DFT results

PET-OMAD-S (machine-learned potential) predicts that SrMgAg (space group P4/nmm, no. 129) (remark: without LO-TO splitting) has a highest-frequency Γ mode without LO–TO splitting of 227 cm⁻¹.
PBEsol gives MnCoIrSn (space group Pmmm, no. 47) (remark: without LO-TO splitting) a highest-frequency Γ mode without LO–TO splitting of 248 cm⁻¹.
HSE06 gives InBPSb (space group P21/m, no. 11) (remark: without LO-TO splitting) a highest-frequency Γ mode without LO–TO splitting of 823 cm⁻¹.
AM05 predicts that TaAs (tantalum arsenide) (space group I41md, no. 109) (uniaxial ε_[001] = +1.5%, ε_⊥ = 0) (remark: without LO-TO splitting) has a highest-frequency Γ mode without LO–TO splitting of 254 cm⁻¹. Experiment gives TaAs (I41md) a highest zone-centre phonon of 261 cm⁻¹ (at room temperature, by polarised Raman scattering, on a single crystal).
PBEsol gives NbVFe (space group Imma, no. 74) (-1.2% isotropic strain within the (010) plane) (remark: without LO-TO splitting) a highest-frequency Γ mode without LO–TO splitting of 394 cm⁻¹.
MACE-MPA-0 (machine-learned potential) gives Mg2Zr2Al (space group I4/mmm, no. 139) (remark: without LO-TO splitting) a highest-frequency Γ mode without LO–TO splitting of 275 cm⁻¹.
PBEsol gives ordered Hg0.5Zn0.5Te (space group I-42d, no. 122) (remark: without LO-TO splitting) a highest-frequency Γ mode without LO–TO splitting of 183 cm⁻¹.
PBEsol predicts that InAl2Sb3 (space group Imm2, no. 44) (remark: without LO-TO splitting) has a highest-frequency Γ mode without LO–TO splitting of 307 cm⁻¹.
MACE-MPA-0+D3(BJ) (machine-learned potential) predicts that GaZn2SbSO5 (space group P1, no. 1) (remark: without LO-TO splitting) has a highest-frequency Γ mode without LO–TO splitting of 646 cm⁻¹.
PBEsol predicts that Ag5H3F2 (space group C2/m, no. 12) (remark: without LO-TO splitting) has a highest-frequency Γ mode without LO–TO splitting of 813 cm⁻¹.
r2SCAN predicts that IrCo4 (space group I4/m, no. 87) (remark: without LO-TO splitting) has a highest-frequency Γ mode without LO–TO splitting of 251 cm⁻¹.
r2SCAN+D3(BJ) gives MgH4O2I2 (space group C2/m) (remark: without LO-TO splitting) a highest-frequency Γ mode without LO–TO splitting of 3574 cm⁻¹.
r2SCAN gives ordered Ba0.5Sr0.5CaOTe (space group P3m1, no. 156) (+3.6% isotropic strain within the (0001) plane) (remark: without LO-TO splitting) a highest-frequency Γ mode without LO–TO splitting of 557 cm⁻¹.
PET-OMat-S (machine-learned potential) predicts that TaPtAl (space group F-43m, no. 216) (remark: without LO-TO splitting) has a highest-frequency Γ mode without LO–TO splitting of 284 cm⁻¹.
MACE-MPA-0 (machine-learned potential) predicts that ordered Cd0.8Hg0.2O (space group I4/m, no. 87) (remark: without LO-TO splitting) has a highest-frequency Γ mode without LO–TO splitting of 348 cm⁻¹.
optB88-vdW gives Y2RuAgC (space group P4/mmm, no. 123) (remark: without LO-TO splitting) a highest-frequency Γ mode without LO–TO splitting of 720 cm⁻¹.
r2SCAN predicts that Ni2GeO4 (space group Fd-3m) (+2% biaxial strain in the (001) plane) (remark: without LO-TO splitting) has a highest-frequency Γ mode without LO–TO splitting of 719 cm⁻¹.
r2SCAN gives NaMgAsO4 (space group I-4, no. 82) (at 20 GPa) (remark: without LO-TO splitting) a highest-frequency Γ mode without LO–TO splitting of 900 cm⁻¹.
HSE06 gives CdAlSiN3 (space group P21, no. 4) (remark: without LO-TO splitting) a highest-frequency Γ mode without LO–TO splitting of 917 cm⁻¹.
r2SCAN predicts that BaPdBiO6 (space group P312, no. 149) (in the BaPdSbO6 lattice) (remark: without LO-TO splitting) has a highest-frequency Γ mode without LO–TO splitting of 619 cm⁻¹.
optB88-vdW predicts that rock-salt indium monoselenide (space group Fm-3m, no. 225) (remark: without LO-TO splitting) has a highest-frequency Γ mode without LO–TO splitting of 92 cm⁻¹. Experiment gives InSe (γ (3R), R3m) a highest zone-centre phonon of 225 cm⁻¹ (single crystal, A1 nonpolar mode, Raman scattering).
PBEsol predicts that K2Li2ZrTe4 (space group C222, no. 21) (remark: without LO-TO splitting) has a highest-frequency Γ mode without LO–TO splitting of 380 cm⁻¹.
PBEsol predicts that δ′-niobium mononitride (space group P63/mmc, no. 194) (uniaxial ε_[0001] = +1.6%, ε_⊥ = 0) (remark: without LO-TO splitting) has a highest-frequency Γ mode without LO–TO splitting of 639 cm⁻¹.
PBEsol gives GeO2 (space group Ima2) (+2% uniaxial strain along [100], other dimensions held) (remark: without LO-TO splitting) a highest-frequency Γ mode without LO–TO splitting of 943 cm⁻¹. When unstrained GeO2 (rutile-type, P42/mnm) is measured, the highest zone-centre phonon is 873 cm⁻¹ (300 K, micro-Raman spectroscopy).
r2SCAN predicts that TiIrCoAl (space group F-43m, no. 216) (at 12 GPa) (remark: without LO-TO splitting) has a highest-frequency Γ mode without LO–TO splitting of 359 cm⁻¹.
PBEsol predicts that ordered Mg0.25Cd0.75O (space group Cmmm, no. 65) (remark: without LO-TO splitting) has a highest-frequency Γ mode without LO–TO splitting of 491 cm⁻¹.
HSE06 predicts that PtAg3 (space group Pm-3m, no. 221) (+1% strain applied along the [111] axis) (remark: without LO-TO splitting) has a highest-frequency Γ mode without LO–TO splitting of 172 cm⁻¹.
rVV10 predicts that ReTiMo2Te8 (space group Pmm2, no. 25) (remark: without LO-TO splitting) has a highest-frequency Γ mode without LO–TO splitting of 265 cm⁻¹.
r2SCAN predicts that cubic perovskite lithium tantalate (remark: without LO-TO splitting) has a highest-frequency Γ mode without LO–TO splitting of 608 cm⁻¹.
PET-OMAD-S (machine-learned potential) predicts that MgTiIrTl (space group F-43m, no. 216) (remark: without LO-TO splitting) has a highest-frequency Γ mode without LO–TO splitting of 294 cm⁻¹.
PET-OMat-S (machine-learned potential) gives Ir4Co (space group R-3m, no. 166) (remark: without LO-TO splitting) a highest-frequency Γ mode without LO–TO splitting of 256 cm⁻¹.
PET-OMAD-S (machine-learned potential) gives Al3PBi2 (space group P3m1, no. 156) (remark: without LO-TO splitting) a highest-frequency Γ mode without LO–TO splitting of 396 cm⁻¹.